In2GaAlS5O [Cm] (-3.6% uniaxial strain along [010], other dimensions held) was studied in mBJ (remark: doubtful), where its directionally averaged hole effective mass (harmonic mean) equals 0.757 mₑ.
Pt3Pd5Si8 [Pm] (+3.6% shear strain between [001] and [010]) was studied in r²SCAN, where its DOS within ~0.4 eV of EF equals 0.247 states/eV per atom, its strain energy Es equals 5.243 meV atom⁻¹ and its τ_shear equals 3.137 GPa.
Within PBEsol, HfZn intermetallic [Pm-3m] is found to have a GH of 52.11 GPa, an isotropic Young's modulus in the Voigt–Reuss–Hill (VRH) scheme of 137.7 GPa, a second-order elastic constant C11 of 160.3 GPa, a second-order elastic constant C12 of 112.4 GPa, a second-order elastic constant C44 of 87.07 GPa and a Hill-averaged Poisson ratio of 0.321.
Within HSE06@PBE, a sheet of As2Se3 (-1.6% uniaxial strain along a shortest lattice vector) is found to have a calculated Eg^dir of 2.330 eV.
Sc3InN4 [Pm-3m] (at 10 GPa) was studied in LDA (remark: doubtful: the gap is so narrow that the bands may be crossed or inverted), where its calculated Eg^dir equals 0.530 eV.
SnGeTi2O8 [Pmmm] was studied in rigid-ion Morse (force field), where its atomic volume equals 10.6 Å³ per atom.
Within PBE, lead tin sulfide (Pb4SnS5) [I4/mmm] (at 4 GPa) is found to have an atomic volume of 25.0 Å³ per atom.
In experiments on KF (Fm-3m), the volume is 19.11 Å³/atom (diffraction). Within r²SCAN, B1 KF is found to have an atomic volume of 18.8 Å³ per atom.
half-Heusler DyPtBi (+1% biaxial strain in the (001) plane) was studied in PET-OMat-S (machine-learned potential), where its atomic volume equals 25.8 Å³ per atom.
Within PBE, W2MoO9 [Cmmm] (+1.6% biaxial strain in the (100) plane, other dimensions held) is found to have a mean in-plane stress (negative in compression) of 7.067 GPa.
Within PBEsol, strontium zirconium tin oxide (Sr2ZrSnO6) [I4/m] (+1.5% biaxial strain in the (100) plane, other dimensions held) (remark: doubtful) is found to have a conduction-band effective mass of 0.49 mₑ.
Within PBEsol, Mn2CoNi [P2/m] (-1.2% biaxial strain in the (001) plane) is found to have an atomic volume of 10.0 Å³ per atom.